{"formula": "α-Cl9Cs3Sb2", "sg": "P321", "case": "S-on-Cl substitution (S(Cl)) (5-fold site), on 1 of 18 sublattice sites", "xc": "DFT (PBEsol)", "calculated largest gap near EF [eV]": 1.617, "calculated ε(lowest unoccupied) − ε(highest occupied) [eV]": 0.000, "lab value": "undoped Cl9Cs3Sb2 (P321): optical gap = 2.96 eV (powder, diffuse reflectance)"}
{"formula": "Bi2Sb2Se3Te3", "sg": "C2/m", "case": "(010) facet, 8.4 Å thick", "xc": "DFT (PBEsol)", "IP [eV]": 4.78}
{"formula": "CoFeO4", "sg": "P2/m", "case": "nanosheet, 1 ML", "xc": "optB88-vdW", "ΔEf [eV/atom]": -1.23}
{"formula": "AuCuSn2", "case": "(10-10)-cut slab, ca. 7 Å thick", "xc": "DFT (PBEsol)", "remark": "doubtful", "mean density of states in a window of roughly ±0.2 eV centred on EF [states/eV per atom]": 0.531}
{"formula": "rock-salt CrN", "sg": "Fm-3m", "case": "(110) facet, 4.3 Å thick", "xc": "DFT (PBEsol)", "remark": "not the ground state", "mean nearest-neighbour distance [Å]": 1.981, "separation of the film's two opposite outermost atomic planes [Å]": 2.844, "shortest interatomic contact [Å]": 1.944}
{"formula": "CCsNS", "sg": "Pnma", "case": "(100) facet, 4.0 Å thick", "xc": "DFT (PBEsol)", "IP [eV]": 5.88}
{"formula": "AlH3", "sg": "R-3c", "xc": "PET-MAD-S 1.6 (machine-learned potential)", "ΔEf [eV/atom]": -0.03, "lab value": "formation enthalpy = -11.42 kJ/mol, or -0.02959 eV/atom (α, 298 K)"}
{"formula": "B3Re7", "sg": "P63mc", "xc": "DFT (PBEsol)", "cell parameter a [Å]": 7.486, "unit cell dimension c [Å]": 4.883, "lab value": "a = 7.537, c = 4.855 Å (synchrotron powder XRD)"}
{"formula": "fluorite-type CoSi2", "sg": "Fm-3m", "case": "(111) facet, 15.3 Å thick", "xc": "DFT (LDA)", "mean nearest-neighbour distance [Å]": 2.277, "separation of the film's two opposite outermost atomic planes [Å]": 13.57, "shortest interatomic contact [Å]": 2.260}
{"formula": "B6Eu", "sg": "Pm-3m", "case": "neutral B vacancy (V(B)), 28-atom supercell", "xc": "r²SCAN+D4", "net spin magnetic moment per cell [μ_B]": 26.31, "maximum site-projected spin moment [μ_B]": 6.677}
{"formula": "Hg2K", "sg": "Imma", "case": "Na-on-K substitution (Na(K)), on 1 of 8 sublattice sites", "xc": "DFT (r2SCAN)", "cell parameter a [Å]": 5.196, "b-axis length [Å]": 7.895, "unit cell dimension c [Å]": 8.991, "avg. dopant–NN distance (16 neighbors) [Å]": 3.750, "volumetric strain based on volume per atom [%]": -2.458}
{"formula": "θ-Al2O3", "sg": "C2/m", "case": "(100) surface, 5.8 Å film", "xc": "DFT (r2SCAN)", "E_vac − E_CBM [eV]": 2.14, "lab value": "Al2O3 (phase not stated): electron affinity = 1.92 eV"}
{"formula": "GeN2Zn", "sg": "P3m1", "case": "(11-20) facet, 9.6 Å thick", "xc": "revPBE", "remark": "doubtful: the gap is so narrow that the bands may be crossed or inverted", "calculated VBM–CBM gap [eV]": 0.05, "lab value": "bulk GeN2Zn (orthorhombic, Pna21): band gap = 3.3 eV (direct)"}
{"formula": "AlInS3", "sg": "R-3", "xc": "DFT (PBE)", "electron effective mass m* [m_0]": 0.13}
{"formula": "TaNbCP", "sg": "P-6m2", "xc": "DFT (PBE)", "atomic volume [Å^3/atom]": 16.5}
{"formula": "S2Se2SnTi", "sg": "P3m1", "case": "Ta-on-Ti substitution (Ta(Ti)), on 1 of 4 sublattice sites", "xc": "SevenNet-0+D3(BJ) (machine-learned potential)", "substitution energy E_sub [eV]": 0.77}
{"formula": "Cd3In", "sg": "Immm", "case": "(010) facet, 11.1 Å thick", "xc": "DFT (PBEsol)", "mean nearest-neighbour distance [Å]": 2.910, "separation of the film's two opposite outermost atomic planes [Å]": 8.714, "shortest interatomic contact [Å]": 2.910}
{"formula": "C54-Si2Ti", "case": "(010) facet, 10.2 Å thick", "xc": "DFT (LDA)", "surface energy per unit area [J/m2]": 2.27}
{"formula": "GeSi2N4", "sg": "P21/m", "case": "(001) surface, 13.6 Å film", "xc": "PBEsol+D3", "IP [eV]": 7.15}
{"formula": "B2NP", "sg": "P3m1", "xc": "DFT (PBEsol)", "atomic volume [Å^3/atom]": 8.7}
{"formula": "zircon-type LuO4V", "case": "(110) facet, 9.9 Å thick", "xc": "DFT (r2SCAN)", "E_vac − E_CBM [eV]": 5.01}
{"formula": "GeSi2", "sg": "P3m1", "case": "(11-20) surface, 7.8 Å film, hydrogen-capped", "xc": "PET-MAD-S 1.6 (machine-learned potential)", "surface energy γ relative to the bulk crystal and gas-phase H2 [J/m2]": 0.287}
{"formula": "AlP", "sg": "Imm2", "case": "neutral O interstitial, under -1% of biaxial strain in the (110) plane, 32-atom cell, Al-rich", "xc": "DFT (PBEsol)", "remark": "doubtful", "E_form [eV]": -1.81}
{"formula": "Ta2TiC3", "sg": "I4/mmm", "case": "(001) surface, 13.2 Å film", "xc": "DFT (PBEsol)", "mean nearest-neighbour distance [Å]": 2.130, "separation of the film's two opposite outermost atomic planes [Å]": 11.07, "shortest interatomic contact [Å]": 2.039}